Computed values

Within HSE06, perovskite gadolinium manganite is found to have a calculated band-gap energy of 1.80 eV. In the lab, it shows a band gap of 1.2 eV (UV-visible absorption).
Within r2SCAN+rVV10, In32CP31 (P-43m) is found to have a formation energy from the elements of -0.30 eV/atom.
Within r2SCAN+rVV10, Pd(BF4)F (P4/n, No. 85) (remark: with most of the surface rearranged) is found to have an elongation of the equilibrium crystal shape of 1.36, a flatness of the Wulff polyhedron of 1, an area fraction of the dominant facet family in the Wulff shape of 56 %, an average surface energy γ_avg of the Wulff particle of 0.47 J/m², an E_form (5 nm NP) of -2.292 eV/atom and a sphericity Ψ of the equilibrium particle shape of 0.892.
Hg3Cd11 (Immm) was studied in r2SCAN, where its magnetic moment per atom equals 0.00 μB/atom.
Tl3AsSe4 (Pnma, No. 62) was studied in DD-RSH-CAM with spin-orbit coupling, where its calculated lowest direct band-to-band transition energy minus band gap in DD-RSH-CAM equals 0.08 eV.
Within HSE06+D3, PbFCl-type strontium fluorobromide is found to have a formation energy from the elements of -3.35 eV/atom.
Ho2O2Te (holmium oxytelluride) (I4/mmm, No. 139) was studied in HSE06+D3, where its crystallographic density D_x equals 9.06 g/cm³ and its decomposition energy (negative if stable) equals -155 meV atom⁻¹.
Within HSE06, MgInGaO4 (P4122, No. 91) is found to have a formation energy from the elements of -2.08 eV/atom.